| Compound | Space group | System | experiment | Functional | Remark | Result |
|---|---|---|---|---|---|---|
| Na2SiN2 | C2/m | - | - | PET-OMat-S (machine-learned potential) | - | lowest ω_opt(Γ) (< 0 if imaginary) 115.5 1/cm |
| ZrSe2 | R-3m | under 3 GPa | - | rev-vdW-DF2 | - | volume 24.0 Å³ per atom |
| Zr2Zn2GaAl | P-6m2 | - | - | HSEsol | - | electronic DOS in a window of about ±0.2 eV centered on the Fermi energy 0.332 states/eV per atom |
| K2HgGeSe4 | I-42m | - | - | hybrid DFT (HSE06) | - | volume 28.6 Å³ per atom |
| Rh2O3(II)-type In2O3 | - | +3% biaxial strain parallel to (010), zero out-of-plane strain | - | DFT (PBEsol) | - | energy relative to the unstrained structure 24.83 meV per atom; average in-plane stress (tensile positive) 9.960 GPa |
| Ga4PAsSb2 | P3m1 | - | - | DFT (r2SCAN) | - | formation enthalpy -0.28 eV per atom |
| Ag2CuSiTe4 | I-42m | under uniaxial strain of +2% in the [001] direction | - | hybrid DFT (HSE06) | - | volume 29.0 Å³ per atom |
| Au3In | P63/mmc | - | - | r2SCAN+rVV10 | - | electronic DOS in a window of about ±0.2 eV centered on the Fermi energy 0.312 states/eV per atom |
| La4YSi2O12 | Cm | - | - | DFT (PBEsol) | - | S-wave velocity of the polycrystalline material 3.197 km s⁻¹; θ_D from elastic constants 446.4 K |
| Li2GeMoN4 | I-4 | - | - | DFT (PBEsol) | - | calculated band gap E_g 1.61 eV |
| MoSi2-type Au2Al | I4/mmm | ε_biax = -0.5% in the (001) plane | - | SOGGA | without LO-TO splitting | highest Γ-point phonon frequency 217 1/cm |
| Hf2ZrSnSe4S4 | C2/m | - | - | SOGGA | doubtful: it includes the strain energy of another functional's geometry | formation enthalpy -1.12 eV per atom |
| Ir7In | Fm-3m | - | - | DFT (PBEsol) | without LO-TO splitting | highest Γ-point phonon frequency 234 1/cm |
| Ni3Sn4 | C2/m | shear strain of +2.4% between the [010] and [100] directions | - | DFT (PBEsol) | - | electronic DOS in a window of about ±0.2 eV centered on the Fermi energy 0.412 states/eV per atom; energy relative to the unstrained structure 1.682 meV per atom; shearing stress 1.274 GPa |
| HfNb2N | P4/nmm | - | - | OFR2 | - | volume 14.8 Å³ per atom |
| β-TeO3 | - | under uniaxial strain of +2% in the [0001] direction | unstrained TeO3 (R-3c): a = 4.9, c = 13.02 Å (powder X-ray diffraction), density = 5.07 g/cm³ | DFT (r2SCAN) | - | a-axis length 4.903 angstrom; c lattice constant 13.34 angstrom; ρ 6.300 g/cm3; average nearest-neighbour interatomic distance 1.922 angstrom; shortest bond length from Te to its first coordination sphere 1.922 angstrom; maximum first-shell Te–neighbour separation r_max 1.922 angstrom |
| BaLaCuSe3 | Cmcm | at the lattice parameters of BaYCuSe3 | - | DFT (r2SCAN) | - | calculated band gap E_g 1.35 eV |
| Mg5Ni | P4/mmm | - | - | MACE-MPA-0 (machine-learned potential) | - | incompressibility 45 GPa |
| LaBiAl2O6 | R3 | +3% biaxial strain in the (0001) plane | - | DFT (r2SCAN) | - | energy relative to the unstrained structure 25.74 meV per atom; average in-plane stress (tensile positive) 11.94 GPa |
| BaInGeH | P3m1 | - | - | RPA@r2SCAN | - | formation enthalpy -0.51 eV per atom |
| SiC | I212121 | at 5 GPa | SiC (3C, F-43m) at ambient pressure: smallest direct gap = 6.0 eV (298 K) | mBJ | doubtful: the gap is so narrow that the bands may be crossed or inverted | calculated minimum direct band gap 0.109 eV |
| HfTiGa2 | P4/mmm | - | - | hybrid DFT (HSE06) | - | calculated band gap E_g 0.00 eV |
| Ba2SH2 | P-3m1 | under 3 GPa | - | hybrid DFT (HSE06) | - | calculated band gap E_g 3.01 eV |
| Ba2LuWO6 | C2/m | - | - | DFT (PBEsol) | - | lowest ω_opt(Γ) (< 0 if imaginary) 79.46 1/cm |
| Cd6SeS3Te2 | C2 | - | - | r2SCAN+D4 | - | m_e* 0.11 m_0 |
| HfMoGe | Pnma | - | - | SOGGA | - | electronic DOS in a window of about ±0.4 eV centered on the Fermi energy 0.455 states/eV per atom |
| CaReF6 | R-3 | -1% biaxial strain in the (11-20) plane | - | PET-OMat-S (machine-learned potential) | - | volume 18.3 Å³ per atom |
| Ti4AuAsN2 | P-6m2 | - | - | DFT (r2SCAN) | - | calculated band gap E_g 0.00 eV |
| Ti2PdAu3 | P4mm | at the lattice parameters of Zr2PdAu3 | - | DFT (PBEsol) | without LO-TO splitting | highest Γ-point phonon frequency 218 1/cm |
| ZrAuMg4 | P6/mmm | - | - | DFT (r2SCAN) | - | lowest ω_opt(Γ) (< 0 if imaginary) -96.64 1/cm |
| Ca3MgTe4 | Pm-3m | - | - | DFT (PBEsol) | - | incompressibility 42 GPa |
| Mg2TaN3 | C2/c | - | - | DD-r2SCANH | - | calculated band gap E_g 3.15 eV |